RbAsF6 (R-3), (11-20) surface, 11.4 Å film | HSE06@PBE | theoretical minimum direct band gap 8.084 eV
zinc-blende ZnSe (F-43m), (110) surface, 8.0 Å film | DFT-PBE | theoretical minimum direct band gap 2.014 eV [measured: bulk ZnSe (sphalerite, F-43m): band gap 2.58 eV (at Γ)]
trigonal ordered Hg0.5Zn0.5O (11-20) (P3m1, no. 156), 6.8-Å-thick slab | r2SCAN+D4 | theoretical minimum direct band gap 1.619 eV
trigonal ordered Hg0.5Zn0.5Se0.5Te0.5 (11-20) (P3m1, no. 156), 8.5-Å-thick slab | DFT-HSE06 | theoretical minimum direct band gap 1.917 eV
α-germanium selenide, 2D sheet, 1 monolayer | HSE06@PBE | theoretical minimum direct band gap 1.595 eV [measured: GeSe (Pnma): smallest direct gap 1.52 eV (nanostructure, 4 layers, diffuse reflectance)]
trigonal Ge2Sb2Se5 (P-3m1, no. 164), 2D sheet, 2 monolayers | HSE06@PBE | theoretical minimum direct band gap 0.453 eV
trigonal MgZn2Te3 (11-20) (P3m1, no. 156), 4.4-Å-thick slab | HSE06@PBE | theoretical minimum direct band gap 3.328 eV
monoclinic ordered Hf0.5Zr0.5O2 (010) (Pc, no. 7), 10.6-Å-thick slab | DFT-PBE | theoretical minimum direct band gap 3.966 eV
lonsdaleite (carbon), (10-10) surface, 4.3-Å-thick slab passivated with hydrogen | HSEsol | theoretical minimum direct band gap 3.422 eV [measured: bulk C (Fd-3m): smallest direct gap 7.3 eV (ultraviolet reflectance with Kramers-Kronig analysis)]
tetragonal cesium lead bromide (100) (I4/mcm, no. 140), 4.2-Å-thick slab | HSE06@PBE | theoretical minimum direct band gap 2.758 eV
AlN, (10-10) film, about 8 Å thick, with In for the outermost Al | HSE06@PBE | theoretical minimum direct band gap 1.567 eV
brizziite (sodium antimonate) | DFT-HSE06 | theoretical minimum direct band gap 4.824 eV [measured: band gap 3.6 eV (ilmenite)]
rock-salt ytterbium telluride (001), 9.3-Å-thick slab | r2SCAN+D4 (remark: 4f levels left out) | theoretical minimum direct band gap 2.006 eV
monoclinic magnesium metasilicate (100) (C2/m, no. 12), 6.2-Å-thick slab | HSE06@PBE | theoretical minimum direct band gap 6.847 eV [measured: bulk MgSiO3 (enstatite, Pbca): band gap 8.8 eV (300 K, normal-incidence specular reflectance)]
hexagonal diamond silicon (11-20) (P6_3/mmc, no. 194), 11.4-Å-thick slab passivated with hydrogen | DFT-HSE06 | theoretical minimum direct band gap 2.005 eV [measured: bulk Si (Fd-3m): smallest direct gap 3.37 eV (0 K, at Gamma point)]
beta-gallium oxide (100), 17.9-Å-thick slab | HSE06@PBE | theoretical minimum direct band gap 3.982 eV [measured: bulk Ga2O3 (β, C2/m): smallest direct gap 4.9 eV (ARPES)]
rhombohedral InAlO3 (11-20) (R3c, no. 161), 10.3-Å-thick slab | HSE06@PBE | theoretical minimum direct band gap 3.380 eV
orthorhombic Ge2Si (100) (Pmn2_1, no. 31), 4.0-Å-thick slab passivated with hydrogen | DFT-HSE06 | theoretical minimum direct band gap 2.907 eV
rutile (titanium dioxide), (101) surface, 7.4-Å-thick slab | DFT (LDA) | theoretical minimum direct band gap 1.848 eV [measured: bulk TiO2 (rutile, P42/mnm): smallest direct gap 3.2 eV]
monoclinic ordered WSe1.5S0.5 (Cm, no. 8), 2D sheet, 1 monolayer | DFT-r2SCAN | theoretical minimum direct band gap 1.810 eV
tetragonal stannous fluoride (001) (P4_12_12, no. 92), 10.7-Å-thick slab | PBE0@PBE | theoretical minimum direct band gap 5.094 eV
CdHgTe2, (11-20) film, about 7 Å thick ({110} on the underlying cubic axes), with Se for the outermost Te | HSE06@PBE | theoretical minimum direct band gap 1.317 eV
chalcopyrite BeSnAs2 (110) (I-42d, no. 122), 11.9-Å-thick slab | r2SCAN+rVV10 | theoretical minimum direct band gap 0.987 eV
pyrite-type palladium diselenide (111), 3.6-Å-thick slab | DFT-PBEsol (remark: doubtful: the gap is so narrow that the bands may be crossed or inverted) | theoretical minimum direct band gap 0.093 eV